Computed values

With DFT-HSE06, we obtain for YHfAu2Ge2 in P-3m1 a calculated E$_{gap}$ of 0.00 eV.
Calculations on CdLa2PbO6 in R3 with DFT-HSE06 yield a calculated E$_{gap}$ of 2.76 eV.
With M11, we obtain for Ca$_2$SnSe$_3$ in P$\bar{3}$m1 a calculated E$_{gap}$ of 5.94 eV.
With LAK, we obtain for ordered Mg$_{0.8}$Cd$_{0.2}$O in C2/m a calculated E$_{gap}$ of 3.77 eV.
With HSEsol, we obtain for Ru$_2$Co$_3$ in C2/m a calculated E$_{gap}$ of 0.00 eV.
Calculations on BaPd$_2$Sb in R$\bar{3}$m with BEEF-vdW yield a calculated E$_{gap}$ of 0.00 eV.
Calculations on ordered Zn$_{0.4}$Cd$_{0.6}$S$_{0.2}$Se$_{0.8}$ in Imm2 (+0.75% biaxial strain in the (001) plane) with M06 (remark: doubtful: the k-mesh, or the interpolation on it, may be too coarse) yield a calculated E$_{gap}$ of 2.20 eV.
Calculations on Ag2InBSe4 in I-4 with r²SCAN-L yield a calculated E$_{gap}$ of 0.79 eV.
Calculations on BeZn$_4$S$_5$ in I$\bar{4}$m2 (+2.4% biaxial strain in the (001) plane, other dimensions held) with r²SCAN+D3(BJ) yield a calculated E$_{gap}$ of 2.90 eV.
With DFT-HSE06, we obtain for La$_3$CoSn in Pm$\bar{3}$m (-1.6% biaxial strain in the (111) plane) a calculated E$_{gap}$ of 0.00 eV.
Calculations on Au$_2$Ag$_2$SnSb in R3m with DFT (LDA) yield a calculated E$_{gap}$ of 0.00 eV.
With DFT-r2SCAN, we obtain for NbNi2Ga in Fm-3m (on the lattice of VNi2Ga) a calculated E$_{gap}$ of 0.00 eV. When unstrained NbNi2Ga (Fm-3m) is measured, the band gap is 0 eV (a metal, no gap).
Calculations on ordered Al$_{0.25}$In$_{0.75}$P in Cm with DFT-HSE06 yield a calculated E$_{gap}$ of 2.00 eV. In the lab, Al0.25In0.75P (alloy, P63mc) shows a band gap of 2.05 eV (nanostructure, 300 K, cathodoluminescence).
With HISS, we obtain for Li$_3$Cl$_2$At in Imm2 (-2.4% biaxial strain in the (001) plane) a calculated E$_{gap}$ of 4.37 eV.
Calculations on Cu2GeTe3 in Imm2 (+2% biaxial strain in the (010) plane) with DFT-r2SCAN yield a calculated E$_{gap}$ of 0.00 eV.
Calculations on CaNi$_2$AgZn$_2$ in P$\bar{3}$m1 with vdW-DF2 yield a calculated E$_{gap}$ of 0.00 eV.
With DFT-r2SCAN, we obtain for CdPbSnSe2Te in Imm2 a calculated E$_{gap}$ of 0.00 eV.
With MGGAC, we obtain for Rh$_2$AlSi$_2$ in C2/m a calculated E$_{gap}$ of 0.00 eV.
With DFT-r2SCAN, we obtain for Mn$_2$NiAl$_3$ in P4/mmm a calculated E$_{gap}$ of 0.00 eV.
With DFT (LDA), we obtain for C$_2$H$_3$AgClN in P2$_1$/m a calculated E$_{gap}$ of 2.93 eV.
Calculations on ZrGe$_2$ (zirconium digermanide) in Fddd (on the lattice of TaGe2) with DFT-HSE06 yield a calculated E$_{gap}$ of 0.00 eV. When unstrained ZrGe2 (oC12 (ZrSi2), Cmcm) is measured, the band gap is 0 eV (a metal, no gap).
Calculations on K$_2$CdBr$_2$Cl$_2$ in C2/m (-2.25% biaxial strain in the (001) plane, other dimensions held) with DD-r²SCANH yield a calculated E$_{gap}$ of 6.42 eV.
Calculations on V$_3$Si (trivanadium silicide) in P4/mmm with DFT-HSE06 yield a calculated E$_{gap}$ of 0.00 eV. When V3Si (Pm-3n) is measured, the band gap is 0 eV (a metal, no gap).
With LDA (VWN), we obtain for Nb$_2$TaMo$_4$ in R3m a calculated E$_{gap}$ of 0.00 eV.